Calculated properties

At the HSE06 level, CdYCsSe₃ (space group Cmcm, orthorhombic) shows a calculated E_g^dir of 3.14 eV. In experiments on it, the optical gap is 2.54 eV (for light along the 11.1 Å axis, at an unstated temperature, by optical absorption, on a single crystal).